Computed values

1. linnaeite (Co<sub>3</sub>S<sub>4</sub>): B3LYP cell volume per atom 16 Å^3/atom; vs observed: volume 14.91 Å³/atom (diffraction)
2. orthorhombic CuLiO<sub>4</sub>V (Imma): PBE+D3 (remark: in its own antiferromagnetic order) total magnetic moment per atom 0.0 μB/atom; vs observed: saturation moment per atom 0.1643 μB (single crystal, in a saturating field, along c, 1.3 K, pulsed-field magnetisation)
3. hexagonal perovskite Ba<sub>3</sub>MgO<sub>9</sub>Sb<sub>2</sub>: DFT (PBEsol) total (electronic + ionic) dielectric constant 21; vs observed: static permittivity 21.5 (ceramic, at 5.1 GHz)
4. FeB-type PtY (Pnma): PBE+D3 formation energy -1.2 eV per atom; vs observed: formation enthalpy -208 kJ/mol, or -1.078 eV/atom (powder, direct synthesis calorimetry at 1473 K)
5. TlInP2Se6 (P-1): r2SCAN+rVV10 cell volume per atom 27 Å^3/atom; vs observed: volume 26.06 Å³/atom (175 K, diffraction)
6. LiV3O8 (P21/m): r2SCAN+D4 calculated minimum direct band gap 2.25 eV
7. hexagonal AgGeYb (P-62m): AM05 cell volume per atom 20 Å^3/atom; vs observed: volume 19.81 Å³/atom (diffraction)
8. cubic Ag<sub>3</sub>O<sub>4</sub>P: r2SCAN0 calculated band gap 2.8 eV
9. orthorhombic GaLiS<sub>2</sub>, r²SCAN-relaxed geometry: r2SCANh calculated minimum direct band gap 4.29 eV; vs observed: band gap 4.15 eV
10. tetragonal OSTh (P4/nmm): B3LYP cell volume per atom 18 Å^3/atom; vs observed: volume 17.62 Å³/atom (100 K, diffraction)
11. Tl-2212 (Ba<sub>2</sub>CaCu<sub>2</sub>O<sub>8</sub>Tl<sub>2</sub>): r2SCAN+D3 m<sub>spin</sub>(Cu) 0.43 Bohr magnetons
12. orthorhombic CsO<sub>3</sub>V (Pbcm): HSE06+D3 calculated minimum direct band gap 4.90 eV
13. defect chalcopyrite CdIn<sub>2</sub>Te<sub>4</sub>: MS2 unit-cell parameter a 6.296 Å, c 12.499 Å; vs observed: a = 6.205, c = 12.4 Å (thiogallate)
14. B2 GaRu (Pm-3m): B3LYP total magnetic moment per atom 0.0 μB/atom
15. α-Li<sub>2</sub>O: PBE0 calculated band gap 7.4 eV; vs observed: band gap 8.0 eV
16. monoclinic GeK<sub>4</sub>P<sub>4</sub>S<sub>12</sub> (C2/c): revTPSS calculated band gap 2.4 eV; vs observed: GeK4P4S12 (monoclinic): band gap 3.0 eV (single crystal)
17. tetragonal BrLaO (P4/nmm), r²SCAN-relaxed geometry: HSE06 with spin-orbit coupling calculated band gap 5.1 eV; vs observed: band gap 5.35 eV (powder, diffuse reflectance)
18. orthorhombic ClFeO (Pmmn): BEEF-vdW bulk elastic modulus 36 GPa; vs observed: bulk modulus 45 GPa (ClFeO type, 6 K, XRD equation of state)
19. rock-salt CoO (Fm-3m): optB88-vdW formation energy -0.8 eV per atom; vs observed: formation enthalpy -237.7 kJ/mol (298 K)
20. monoclinic B<sub>3</sub>KO<sub>5</sub> (P2<sub>1</sub>/c): vdW-DF2 unit-cell parameter a 9.410 Å, b lattice parameter 6.738 Å, c 21.322 Å, angle β between lattice vectors a and c 94.75 deg
21. CsCl-type TmZn: BLYP unit-cell parameter a 3.568 Å; vs observed: a = 3.515 Å (CsCl type, X-ray powder diffraction)
22. cubic Fe<sub>2</sub>GeO<sub>4</sub> (Fd-3m), geometry optimized at the r²SCAN+U level: PBE0 calculated minimum direct band gap 2.91 eV; vs observed: optical gap 2.3 eV (spinel, single crystal, approximate, optical absorption edge)
23. orthorhombic CuRbS<sub>3</sub>Zr (Cmcm), r²SCAN-relaxed geometry: r2SCAN0 calculated band gap 2.4 eV; vs observed: band gap 1.44 eV (diffuse reflectance)
24. galena (PbS) (Fm-3m): rev-vdW-DF2 bulk elastic modulus 57 GPa; vs observed: bulk modulus 62.8 GPa (rocksalt (B1))
25. rock-salt BaTe (Fm-3m), geometry from r2SCAN plus rVV10 nonlocal correlation: CAM-B3LYP calculated band gap 4.9 eV
26. β-CdO<sub>3</sub>Te: r2SCAN0 unit-cell parameter a 7.477 Å, b lattice parameter 14.491 Å, c 11.019 Å; vs observed: a = 7.458, b = 14.522, c = 11.046 Å (293 K, diffraction, on the paper's own axes)
27. monoclinic H<sub>3</sub>LiO<sub>6</sub>Se<sub>2</sub> (Pc): r2SCAN+D4 cell volume per atom 11 Å^3/atom; vs observed: volume 10.77 Å³/atom (diffraction)
28. chalcopyrite CuGaSe<sub>2</sub> (I-42d): r2SCAN-L calculated minimum direct band gap 0.32 eV; vs observed: band gap 1.7 eV (chalcopyrite, 298 K)
29. spinel CdS<sub>4</sub>Tm<sub>2</sub>: r2SCAN+D3 formation energy -2.0 eV per atom
30. TiFe (Pm-3m): optB88-vdW bulk elastic modulus 198 GPa
31. AlV4S8 (F-43m): r2SCAN0 cell volume per atom 19 Å^3/atom
32. cubic LaP<sub>12</sub>Ru<sub>4</sub> (Im-3): r2SCAN+D3 cell volume per atom 15 Å^3/atom